NaCuS in P6<sub>3</sub>/mmc by vdW-DF2 (remark: without LO-TO splitting) → top zone-centre optical mode 202 1/cm
SiNH<sub>6</sub>F in R3m by r2SCAN+D3(BJ) → calculated bandgap energy 5.50 eV
AlB<sub>2</sub>N<sub>3</sub> in P6<sub>3</sub>mc, -1.5% (0001) biaxial strain, out-of-plane dimension fixed by DD-RSH-CAM → calculated bandgap energy 5.87 eV
CuAu-type NbIr, +1.6% isotropic strain within the (110) plane by r2SCAN → a-axis lattice constant 2.854 Å, unit-cell parameter c 3.933 Å, density 14.79 g/cm^3, nearest-neighbor distance averaged over all atoms 2.790 Å, shortest Nb–neighbor distance in the first coordination shell 2.790 Å, distance from Nb to its farthest first-shell neighbor 2.854 Å [experimental value: unstrained NbIr (L1_0, P4/mmm): density 15.2 g/cm³; unstrained NbIr (P4/mmm): a = 2.848, c = 3.863 Å (diffraction)]
Ta<sub>2</sub>Nb<sub>2</sub>Pt in Cm, +3.6% [010] uniaxial strain by LDA → density of states N(E) averaged over approximately E<sub>F</sub> ± 0.2 eV 0.793 states/eV per atom, elastic strain energy 11.86 meV per atom, tension-positive uniaxial stress 5.853 GPa
Cs<sub>2</sub>SnCl<sub>5</sub>I in I4mm by r2SCAN → volume 34.9 Å³/atom
Ba<sub>4</sub>Ge<sub>3</sub>O<sub>10</sub> in I4/mmm, uniaxially strained by +1.5% along [110], zero transverse strain by r2SCAN (remark: without LO-TO splitting) → top zone-centre optical mode 599 1/cm
BaCaMgTe<sub>3</sub> in Cmcm by HSEsol → calculated bandgap energy 2.19 eV
TaO (tantalum monoxide) in R-3m by r2SCAN → volume 11.0 Å³/atom [experimental value: TaO (Fm-3m): volume 10.50 Å³/atom (diffraction)]
AlVO<sub>4</sub> (aluminum orthovanadate) in F-43m, -1% isotropic strain within the (001) plane by r2SCAN-L → elastic strain energy 1.270 meV per atom, mean in-plane normal stress in the tension-positive convention -0.725 GPa
CsYSTe in R3m by HSE06 → formation energy per atom -1.79 eV atom⁻¹
CaLaCd<sub>2</sub> in Fm-3m, fixed CaLaRh<sub>2</sub> cell by HSE06 → density of states N(E) averaged over approximately E<sub>F</sub> ± 0.2 eV 0.488 states/eV per atom, average electron speed at the Fermi level 6.318 10⁵ m/s
Mo<sub>2</sub>Ru<sub>3</sub>Cu<sub>2</sub>Rh in Amm2 by PBEsol → formation energy per atom 0.04 eV atom⁻¹
TiTa<sub>4</sub> in R-3m, -1.2% isotropic strain within the (0001) plane by HSE06 (remark: without LO-TO splitting) → top zone-centre optical mode 184 1/cm
Zr3ScSb2 in P-4m2 by PBEsol → volume 21.8 Å³/atom
TiRhAg in C2/c by r2SCAN → density of states N(E) averaged over approximately E<sub>F</sub> ± 0.2 eV 0.460 states/eV per atom
Nb<sub>3</sub>Ni in Pm-3n by HSE06 → calculated bandgap energy 0.00 eV
Rh<sub>4</sub>SbAs<sub>3</sub>Se<sub>4</sub> in R3 by HSE06 → volume 18.0 Å³/atom
W2Al2SO7 in Imm2 by PET-OMAD-S (machine-learned potential) → volume 11.1 Å³/atom
InAlAsBi in P222<sub>1</sub>, fixed InAlAsSb cell by PET-MAD-S 1.6 (machine-learned potential) → softest optical mode frequency at q = 0 (negative if unstable) 31.56 1/cm
PbSnTeSe in P21/m, +3.6% shear strain between [100] and [010] by PBEsol (remark: without LO-TO splitting) → top zone-centre optical mode 125 1/cm
Ti<sub>4</sub>B<sub>2</sub>PSe in P-6m2 by TPSS → density of states N(E) averaged over approximately E<sub>F</sub> ± 0.2 eV 0.548 states/eV per atom
SrAgZn<sub>2</sub>Al in Imm2 by MACE-MPA-0 (machine-learned potential) → bulk modulus B<sub>0</sub> 50 GPa
Sn<sub>3</sub>C<sub>6</sub>Si in R3m by PBEsol → density of states N(E) averaged over approximately E<sub>F</sub> ± 0.2 eV 0.127 states/eV per atom
MgRuO<sub>4</sub> in Pnc2, +1.6% isotropic strain within the (001) plane by PBEsol → density of states N(E) averaged over approximately E<sub>F</sub> ± 0.4 eV 0.629 states/eV per atom, elastic strain energy 3.864 meV per atom, mean in-plane normal stress in the tension-positive convention 3.624 GPa
Zn<sub>4</sub>S<sub>3</sub>Se in P3m1 by vdW-DF-cx → calculated E<sub>g</sub> (direct) 1.761 eV
Hg<sub>2</sub>SnSiBi<sub>4</sub> in I-4 by PBEsol → formation energy per atom 0.20 eV atom⁻¹
Zr<sub>2</sub>P<sub>2</sub>O in C2/m, -3% isotropic strain within the (100) plane by LDA (remark: doubtful: the result may owe much to the strain of another method's geometry) → density of states N(E) averaged over approximately E<sub>F</sub> ± 0.2 eV 0.172 states/eV per atom
kesterite Ag<sub>2</sub>ZnSiSe<sub>4</sub> by r2SCAN (remark: doubtful) → m<sub>h</sub>* (harmonic average over directions) 0.438 m0
Ag2ZnSiS2Se2 in Fmm2 by PBEsol (remark: doubtful) → static dielectric constant ε<sub>0</sub> 10.7
CsCaSbBr<sub>6</sub> in P312 by LDA → m<sub>h</sub>* (harmonic average over directions) 2.640 m0, modulus of rigidity (Hill average) 2.96 GPa, Hill Young's modulus E<sub>H</sub> 7.98 GPa, stiffness matrix element C11 25.56 GPa, stiffness matrix element C12 18.48 GPa
Mn3Mo in Immm, -2.4% biaxial strain in the (001) plane by PBEsol+DMFT → max. long-lived d moment (PM state) 1.399 Bohr magnetons, highest instantaneous on-site magnetic moment of the d electrons 2.374 Bohr magnetons, ratio of the quasiparticle effective mass to the band mass 2.577